DFT results

| crystal | space group | case | functional | remark | result | lab value |
|---|---|---|---|---|---|---|
| CdI2-type SiS2 | P-3m1 | - | r2SCAN+D3(BJ) | - | volume per atom 18.1 Å3/atom | SiS2 (I-42d): volume 21.34 Å³/atom (diffraction) |
| Sc2AsPS8 | P1 | - | PET-OMAD-S+D3(BJ) (machine-learned potential) | - | arithmetic mean of the Voigt and Reuss shear moduli 19.70 GPa; Young's modulus (Voigt–Reuss–Hill average) 48.71 GPa; maximum phonon frequency at Γ (simulation cell) 588.9 1/cm; mixing energy relative to ScPS4 and ScAsS4 in the P-1 structure 2.468 meV/atom; VRH Poisson's ratio 0.236 | - |
| Bi4MoWO12 | Cm | - | PBEsol | - | ΔE_f -1.74 eV per atom | - |
| W2Mo2STe7 | P1 | neutral Mo self-interstitial, calculated in a cell of 24 atoms | rVV10 | doubtful: it relaxed to a cell whose proportions differ from the given one's by over 8% | M_tot per cell 0.889 Bohr magnetons; largest single-site spin moment (m_max) 0.474 Bohr magnetons | - |